Computed values

When YScV2O8 in I-4, tetragonal (+1.5% biaxial strain in (001), no Poisson relaxation) is calculated with DD-r2SCANH, the computed smallest direct gap is 4.682 eV.
When K2ZnO2 in I4/mmm, tetragonal is calculated with DFT (PBEsol), the computed smallest direct gap is 2.122 eV.
When ordered AuBr0.5I0.5 in P-42_1m, tetragonal is calculated with r2SCAN-L, the computed smallest direct gap is 1.785 eV.
When Sc3AlN4 in I4/mmm (-1% biaxial strain in the (001) plane) is calculated with HSEsol, the computed smallest direct gap is 1.302 eV.
When Li5HBr3F in Cm, monoclinic is calculated with hybrid DFT (HSE06), the computed smallest direct gap is 5.333 eV.
When Ca4PbTe5 in I4/mmm, tetragonal (pressure: 1 GPa) is calculated with DFT-LDA, the computed smallest direct gap is 1.298 eV.
When AcLuS3 in Cmcm is calculated with r2SCAN+rVV10, the computed smallest direct gap is 1.701 eV.
When K6OPo2 in P-3m1 is calculated with hybrid DFT (HSE06), the computed smallest direct gap is 2.053 eV.
In the lab, MgSiN2 (Pna21) shows a smallest direct gap of 6.35 eV (film, optical transmittance). We ran HISS on MgSiN2 in I-42d, tetragonal (pressure: 15 GPa) and found that its computed smallest direct gap is 5.691 eV.
When GeSi2 in P-3m1, trigonal (+1% (0001) biaxial strain) is calculated with evGW@r2SCAN, the computed smallest direct gap is 1.793 eV.
In experiments on unstrained MgO (Fm-3m), the band gap is 7.8 eV. When MgO (+0.5% axial strain in the [111] direction) is calculated with DFT-LDA, the computed smallest direct gap is 4.722 eV.
We ran hybrid DFT (HSE06) on ordered Mg0.5Hg0.5Te in P3m1, trigonal (pressure: 2 GPa) and found that its computed smallest direct gap is 1.139 eV.
We ran HSE06+D3(BJ) on ZnN2F2 in C2/m, monoclinic (pressure: 1 GPa) (remark: doubtful) and found that its computed smallest direct gap is 7.432 eV.
We ran DD-r2SCANH+SOC on Li2Ga2Se3Te in C2, monoclinic (-2% (010) biaxial strain) and found that its computed smallest direct gap is 3.344 eV.
We ran hybrid DFT (HSE06) on SnSSe in Cc and found that its computed smallest direct gap is 2.529 eV.
When Mg2Zn3SSe4 in R3m, rhombohedral is calculated with hybrid DFT (HSE06), the computed smallest direct gap is 2.694 eV.